We ran HSE06+D3 on beta-acetonitrile (methyl cyanide) (Cmc2_1) (+1.5% uniaxial deformation along [010]) and found that its atomic volume is 10.1 Å³ per atom. When unstrained C2H3N (Cmc21) is measured, the volume is 10.74 Å³/atom (206 K, diffraction).
When tetragonal Cu3AsS4 (I-42m) (at 4.5 GPa) is calculated with DFT (LDA), the calculated VBM–CBM gap is 0.00 eV. As measured, Cu3AsS4 (I-42m) at ambient pressure has a band gap of 1.2 eV.
When orthorhombic SrCaSnP2 (Cmc2_1) is calculated with DFT-PBEsol (remark: doubtful: the gap is so narrow that the bands may be inverted), the effective mass of electrons is 0.46 m_0.
When cubic tristrontium tungstate (Sr3WO6) (Fm-3m) is calculated with DFT-PBEsol, the effective mass of electrons is 0.76 m_0.
When monoclinic Cd2As3I (C2/c) (ε_biax = -1% in the (010) plane) is calculated with DFT-PBEsol, the atomic volume is 26.0 Å³ per atom. Experiment gives unstrained Cd2As3I (C2/c) a volume of 26.35 Å³/atom (diffraction).
When SnGe4Si7 (P3m1) (-1.5% biaxial strain in the (0001) plane) is calculated with DFT-r2SCAN, the a-axis length is 3.898 Å, the lattice constant c is 19.60 Å, the theoretical density is 3.900 g cm⁻³, the average distance from each atom to its closest neighbor is 2.390 Å, the smallest first-neighbour distance of tin is 2.522 Å and the longest Sn–X distance (X = first-shell neighbor) is 2.590 Å.
We ran DFT-PBEsol on rhombohedral CoPd3Fe3 (R3m) and found that its atomic volume is 12.9 Å³ per atom.
When phi-AgIn2 (I4/mcm) (-0.75% uniaxial strain along [001]) is calculated with DFT (LDA), the atomic volume is 20.9 Å³ per atom. When unstrained AgIn2 (I4/mcm) is measured, the volume is 22.17 Å³/atom (diffraction).